Simulation summary

Bi₂Mo₃Zr₃ (R32) (-3% biaxial strain in the (0001) plane) was studied in GGA-PBE, where its volume per atom equals 19 A^3/atom.
Cr₂Te₃ (R-3) (+1% biaxial strain in the (11-20) plane) was studied in GGA-PBEsol, where its magnetic moment per atom equals 1.2 Bohr magnetons per atom. Measurements on unstrained Cr2Te3 (P-31c) find a net moment of 0.8 μB/atom (from magnetisation measurements).